Simulation summary

| Crystal | Space group | Case | Method | Remark | Result | measured |
|---|---|---|---|---|---|---|
| Sc6Co5 | I4/mmm | - | r²SCAN | - | current spin polarization P (majority minus minority) 64 %; smallest principal plasma frequency 3.03 eV; max. eigenvalue of the ωp tensor 3.90 eV; resistivity–MFP product 19.2 10⁻¹⁶ Ω m²; product of bulk resistivity and mean free path along the most favourable axis 16.0 10⁻¹⁶ Ω m²; ρ × λ (worst-case axis) 32.1 10⁻¹⁶ Ω m² | - |
| Ba2GeAs2 | P21/c | - | HSE06 | - | calculated min. direct gap 1.18 eV; calculated electronic band gap Eg with SOC included 0.90 eV | - |
| Ho4Ni4Ga16H | P1 | no spin | r²SCAN | - | mass density 8.31 g/cm3; total density of states (TDOS) at EF 0.251 per eV per atom | - |
| Sc2SeS2 | Immm | - | r2SCAN+rVV10 | - | net magnetization 0.00 Bohr magnetons per atom | - |
| Ga2GeTe4 | I-4 | - | HSE06 | - | calculated energy gap 0.59 eV | - |
| Rb2Se2S | Cmc21 | - | r2SCAN+rVV10 | - | calculated energy gap 1.15 eV | - |
| LaNi2SbO6 | P-1 | (1-12) surface | r2SCAN+U+rVV10 | - | IP 6.08 eV | - |
| Na3NiF6 | P21/c | - | r2SCAN+rVV10 | - | net magnetization 0.00 Bohr magnetons per atom | - |
| KTmBr4 | C2/c | (110) surface | r2SCAN+rVV10 | 4f levels left out | IP 6.90 eV | - |
| CaBiO2Cl | P21/m | - | G0W0 from r2SCAN | - | calculated G0W0 band gap 5.33 eV | - |
| Ga2TeS2 | Cc | - | DD-r2SCANH with spin-orbit coupling | - | calculated energy gap 1.59 eV | - |
| Zr4CuGe | P4/mcc | (221) surface | r²SCAN | - | E_surf 1.94 J/m² | - |
| HfZr | P4/mmm | no spin | r²SCAN | - | formation energy from the elements 0.08 eV/atom | - |
| TmVO4 | I41/amd | - | HSE06 | 4f levels left out | calculated energy gap 4.47 eV | band gap = 3.7 eV (optical measurement) |
| Ti5Mn4Cu | P4/mmm | - | r²SCAN | - | volume 13.7 A^3/atom | - |
| Cu16Cd8Si8TeSe24S7 | Cm | - | r2SCANh | - | formation energy from the elements -0.55 eV/atom | - |
| La3GaO6 | Cmc21 | - | r2SCANh | - | net magnetization 0.00 Bohr magnetons per atom | - |
| MgAlSiN3 | P21 | - | HSE06+D3 | - | net magnetization 0.00 Bohr magnetons per atom | - |
| Ga2AlTe3 | C2/m | - | vdW-DF3-opt2 | - | exfoliation energy per unit area 16.6 meV/Å²; isolated-layer ionization energy IE (work function if metallic) 5.241 eV; areal magnetization of an isolated monolayer 0 μB per nm²; calculated minimum vertical gap of the isolated monolayer minus its band gap 0.00 eV; calculated band gap shift of the free-standing single layer relative to the bulk 0.46 eV | - |
| Zr5NiSn3 | P63/mcm | (0001) surface, no spin | r²SCAN | - | E_vac − EF 3.42 eV | - |
| CaZnF4 | I41/a | (001) surface | HSE06, as a correction to r2SCAN+rVV10 | - | ionization potential from the HSE06 hybrid functional 10.30 eV; depth of the HSE06 conduction band minimum below the vacuum level 2.46 eV | - |
| Hf2TaN4 | Fd-3m | (111) surface, slab: large | RPBE | - | ΔE_H (RPBE) -1.185 eV | - |
| scheelite-type BaWO4 | I41/a | - | HSE06 with spin-orbit coupling where it matters, at 300 K | - | density of states effective mass for electrons mde with the HSE06 hybrid functional 3.75 mₑ | - |
| Ba24Te15SeO72 | P3m1 | - | r²SCAN | - | formation energy from the elements -2.16 eV/atom | - |
| Hf2S | P63/mmc | (10-10) surface | r²SCAN | - | E_vac − EF 4.16 eV | - |
| GeAs2Te4 | R-3m | no spin | r2SCAN+D4 | - | volume 28.1 A^3/atom | - |
| Ga16Al16BiAs31 | Fmm2 | - | HSEsol | - | calculated electronic band gap Eg with SOC included 1.53 eV; mass density 4.67 g/cm3; energy above the lowest-energy combination of other phases 13 meV atom⁻¹ | - |
| MnFeCo2P2 | Pmc21 | (102) surface | r²SCAN | - | E_surf 1.73 J/m² | - |
| Ti5Sn3O | P63/mcm | - | r²SCAN | - | mass density 6.77 g/cm3; energy above the lowest-energy combination of other phases 15 meV atom⁻¹; cohesive energy 4.90 eV/atom; total density of states (TDOS) at EF 0.61 per eV per atom | - |
| Al2AsP | P-4m2 | (113) surface | r²SCAN | - | E_surf 1.18 J/m² | - |
| Y2Ti3O9 | Pnma | - | HSE06 | - | calculated min. direct gap 4.25 eV | - |
| HfZrO4 | P-4m2 | - | DD-RSH-CAM with spin-orbit coupling | - | calculated energy gap 6.94 eV | - |